Simulation summary

ZrAgIn in P-62m by N12 => volume 20.1 Å³/atom
C7H6N2S8 in C2 by rVV10 => volume 14.2 Å³/atom
rhombohedral Bi6WO12 in R-3 by PBEsol => volume 15.0 Å³/atom
In3SiCP2N in Pm by PBEsol => volume 18.1 Å³/atom
TiP-type HfAs in P63/mmc by r2SCAN => volume 19.7 Å³/atom
TaNb4C5 in R-3m, at 6 GPa by SevenNet-0 (machine-learned potential) => volume 11.2 Å³/atom
monoclinic Y4SnTe4 in C2/m by MACE-MPA-0 (machine-learned potential) => volume 33.2 Å³/atom
orthorhombic GaAlB2As4 in Imm2 by PBEsol => volume 18.2 Å³/atom
orthorhombic Hf3AlC in Cmcm by PET-OMat-S (machine-learned potential) => volume 17.4 Å³/atom
trigonal ordered GaP0.375Sb0.625 in P3m1 by BEEF-vdW => volume 26.9 Å³/atom
3R-TaSe2 in R3m, at 8 GPa by r²SCAN+D3(BJ) => volume 19.5 Å³/atom [observed: TaSe2 (P63/mmc) at ambient pressure: volume 21.75 Å³/atom (diffraction)]
rhombohedral Ti3TaCo4 in R-3m by BEEF-vdW => volume 13.4 Å³/atom